Q: What does DFT-HSE06 give for β-U3O8 (remark: doubtful)?
A: The calculated largest energy gap near the Fermi level is 2.224 eV.
In the lab, U3O8 (Amm2) shows a band gap of 1.89 eV (film, UV-vis spectroscopy).

Q: What does r2SCAN+SOC give for BaWO4 (C2/c)?
A: The calculated largest energy gap near the Fermi level is 5.210 eV and the calculated HOMO-LUMO energy gap ΔEHL is 5.210 eV.

Task: estimate the r2SCAN+D3(BJ)-ATM result for LaVO4 (P21/c).
Answer: calculated largest energy gap near the Fermi level 3.946 eV and calculated HOMO-LUMO energy gap ΔEHL 3.946 eV
In the lab, it shows a band gap of 3.4 eV (monoclinic monazite, powder, 300 K, diffuse reflectance).

Q: What does vdW-DF-cx give for Ca2PbI6 (R-3m)?
A: The calculated largest energy gap near the Fermi level is 2.643 eV and the calculated HOMO-LUMO energy gap ΔEHL is 2.643 eV.

Q: What does DFT-r2SCAN give for neutral V_Li in LiLuTe2 (P-3m1) (supercell size: 36 atoms)?
A: The calculated largest energy gap near the Fermi level is 1.390 eV and the calculated HOMO-LUMO energy gap ΔEHL is 0.000 eV.

Task: estimate the DFT-r2SCAN result for In_Mg in chalcopyrite MgGeP2 (1/10 substitution).
Answer: calculated largest energy gap near the Fermi level 1.752 eV and calculated HOMO-LUMO energy gap ΔEHL 0.000 eV
In the lab, undoped MgGeP2 (sphalerite, F-43m) shows a band gap of 2.0 eV.

Task: estimate the HSE12s result for RbLi2YCl6 (R-3).
Answer: calculated largest energy gap near the Fermi level 6.868 eV and calculated HOMO-LUMO energy gap ΔEHL 6.868 eV

Q: What does DFT-HSE06 give for Na substituting for Sr in orthorhombic SrSnO3 (Pnma) (1 in 8)?
A: The calculated largest energy gap near the Fermi level is 3.555 eV and the calculated HOMO-LUMO energy gap ΔEHL is 0.000 eV.
Measurements on SrSnO3 (Pnma) find an optical gap of 3.88 eV (298 K, direct allowed, undoped sample, UV-visible absorption).

Task: estimate the DFT-HSE06 result for Sn_Sb in Na2ScSbTe4 (P2/m) (1/4 substitution).
Answer: calculated largest energy gap near the Fermi level 1.189 eV and calculated HOMO-LUMO energy gap ΔEHL 0.000 eV

Q: What does DD-RSH-CAM give for neutral V_Tl in RbTlS5 (Cm) (supercell size: 28 atoms)?
A: The calculated largest energy gap near the Fermi level is 1.787 eV, the calculated HOMO-LUMO energy gap ΔEHL is 1.712 eV, the total magnetic moment per cell is 1 μ_B and the max. atomic spin moment ms is 0.186 μ_B.

Q: What does B3LYP give for Ca_Mg in Rb2MgZn2Se4 (C2/m) (1/4 substitution)?
A: The calculated largest energy gap near the Fermi level is 2.998 eV and the calculated HOMO-LUMO energy gap ΔEHL is 2.998 eV.

Q: What does HSEsol give for Sr_Ca in CaO (1/27 substitution)?
A: The calculated largest energy gap near the Fermi level is 5.179 eV and the calculated HOMO-LUMO energy gap ΔEHL is 5.179 eV.
When undoped CaO (Fm-3m) is measured, the band gap is 7.0 eV.

Task: estimate the DFT (LDA) result for Se_Br in WCl3Br (C2/m) (1/6 substitution).
Answer: calculated largest energy gap near the Fermi level 0.367 eV and calculated HOMO-LUMO energy gap ΔEHL 0.000 eV

Q: What does DFT-r2SCAN give for Cd_Ag in AgC2N2H4S (P-1) (1/6 substitution)?
A: The calculated largest energy gap near the Fermi level is 1.514 eV and the calculated HOMO-LUMO energy gap ΔEHL is 0.484 eV.

Q: What does GW (G0W0@r2SCAN) give for Ti_Ni in 2H-BaNiO3 (P63/mmc) (1/6 substitution)?
A: The calculated largest energy gap near the Fermi level is 3.029 eV and the calculated HOMO-LUMO energy gap ΔEHL is 3.029 eV.

Q: What does DFT-HSE06 give for Br_Pb (site 2 of 2) in Pb3O4 (Pbam) (1/12 substitution)?
A: The calculated largest energy gap near the Fermi level is 0.737 eV, the calculated HOMO-LUMO energy gap ΔEHL is 0.550 eV, the total magnetic moment per cell is 1 μ_B and the max. atomic spin moment ms is 0.207 μ_B.
In experiments on undoped Pb3O4 (P42/mbc), the band gap is 2.1 eV (diffuse reflectance spectroscopy).

Task: estimate the DFT-PBEsol result for In substituting for Nb in GdNbO4 (C2/c) (1 in 4).
Answer: calculated largest energy gap near the Fermi level 3.106 eV and calculated HOMO-LUMO energy gap ΔEHL 0.000 eV
Measurements on undoped GdNbO4 (monoclinic fergusonite, C2/c) find a band gap of 4.93 eV (powder, UV-vis diffuse reflectance).

Q: What does GW (G0W0@r2SCAN) give for Cu substituting for Pd (site 2 of 2) in Ba2CaPd3O6 (Fmmm) (1 in 6)?
A: The calculated largest energy gap near the Fermi level is 2.666 eV and the calculated HOMO-LUMO energy gap ΔEHL is 2.666 eV.

Task: estimate the DFT-HSE06 result for neutral H_i in ZrSi2C3 (Pmm2) (supercell size: 24 atoms).
Answer: calculated largest energy gap near the Fermi level 0.532 eV and calculated HOMO-LUMO energy gap ΔEHL 0.000 eV

Task: estimate the DFT-PBEsol result for F_O (4-fold site) in KAgCO3 (Ibca) (1/12 substitution) (remark: doubtful: the moment doesn't fit the electron count, so bands are partly filled on this k-mesh).
Answer: calculated largest energy gap near the Fermi level 1.274 eV and calculated HOMO-LUMO energy gap ΔEHL 0.000 eV

Task: estimate the GW (G0W0@r2SCAN) result for ZrGe5N8 (I-4).
Answer: calculated largest energy gap near the Fermi level 2.810 eV and calculated HOMO-LUMO energy gap ΔEHL 2.810 eV

Q: What does DFT-HSE06 give for Nb substituting for V in Rb2VAs2 (Ibam) (1 in 6)?
A: The calculated largest energy gap near the Fermi level is 0.523 eV, the calculated HOMO-LUMO energy gap ΔEHL is 0.523 eV, the total magnetic moment per cell is 6 μ_B and the max. atomic spin moment ms is 1.919 μ_B.

Task: estimate the DFT-HSE06 result for La substituting for Y (site 2 of 2) in CaY2ZrO6 (R3) (1 in 8).
Answer: calculated largest energy gap near the Fermi level 6.145 eV and calculated HOMO-LUMO energy gap ΔEHL 6.145 eV

Task: estimate the DFT (LDA) result for Cs_K in KCNSe (P21/c) (1/8 substitution).
Answer: calculated largest energy gap near the Fermi level 3.348 eV and calculated HOMO-LUMO energy gap ΔEHL 3.348 eV

Task: estimate the DFT-HSE06 result for neutral V_Se (next to 3 K, 1 Sn and 2 Zr) in K2SnZrSe4 (P2/m) (supercell size: 32 atoms) (remark: doubtful: a hybrid seldom loses a moment, so this one has probably kept a false state from its start).
Answer: calculated largest energy gap near the Fermi level 0.661 eV, calculated HOMO-LUMO energy gap ΔEHL 0.661 eV, total magnetic moment per cell 0.000 μ_B and max. atomic spin moment ms 0.238 μ_B

Task: estimate the N12 result for K6Pt3Ge2C16N18 (C2/m) (intermediate pair).
Answer: calculated largest energy gap near the Fermi level 2.311 eV and calculated HOMO-LUMO energy gap ΔEHL 2.311 eV

Q: What does DFT (LDA) give for Ca4Ta4SO13 (Pmma) (dopants far apart)?
A: The calculated largest energy gap near the Fermi level is 1.127 eV and the calculated HOMO-LUMO energy gap ΔEHL is 1.127 eV.

Task: estimate the mBJ result for Ga2PAs (Pm).
Answer: calculated largest energy gap near the Fermi level 1.980 eV and calculated HOMO-LUMO energy gap ΔEHL 1.980 eV
Experimentally, Ga2PAs (alloy, F-43m) has a band gap of 2.0 eV (300 K).

Task: estimate the DFT-HSE06 result for N_O (site 2 of 4) in KIO3 (R3) (1/24 substitution) (remark: doubtful).
Answer: calculated largest energy gap near the Fermi level 2.326 eV
In experiments on undoped KIO3 (P1), the optical gap is 4.02 eV (single crystal, 298 K, optical absorption edge).

Q: What does r2SCAN+D3(BJ) give for P_N (next to 2 In, 2 Sc and 2 Y) in Y2Sc3In3N8 (P-4m2) (1/16 substitution)?
A: The calculated largest energy gap near the Fermi level is 0.258 eV and the calculated HOMO-LUMO energy gap ΔEHL is 0.258 eV.

Q: What does PBE0 give for a neutral Al vacancy in Sc3Al3WO12 (R3) (38-atom cell)?
A: The calculated largest energy gap near the Fermi level is 3.756 eV, the calculated HOMO-LUMO energy gap ΔEHL is 3.756 eV, the total magnetic moment per cell is 1 μ_B and the max. atomic spin moment ms is 0.697 μ_B.

Q: What does DFT-r2SCAN give for Ag substituting for Nb in fergusonite LaNbO4 (C2/c) (1 in 4)?
A: The calculated largest energy gap near the Fermi level is 2.613 eV and the calculated HOMO-LUMO energy gap ΔEHL is 1.076 eV.
In experiments on LaNbO4 (C2/c), the optical gap is 4.35 eV (from a fit that allows for excitons, at an unstated temperature, by diffuse reflectance, on a powder).